Computed values

With PET-OMAD-S (machine-learned potential), we obtain for B4Sb3P (space group P-43m) a volume of 16.0 Å³/atom.
Calculations on Ti3AlC (space group Pm-3m) with DFT-PBEsol yield a volume of 14.2 Å³/atom.
Calculations on GaAlN2 (space group P4/mmm) (at 10 GPa) with DFT (LDA) yield a volume of 8.4 Å³/atom.
With DFT-PBEsol, we obtain for Au2S (space group Pn-3m, #224) (remark: doubtful) a volume of 23.9 Å³/atom. In the lab, it shows a volume of 21.09 Å³/atom (diffraction).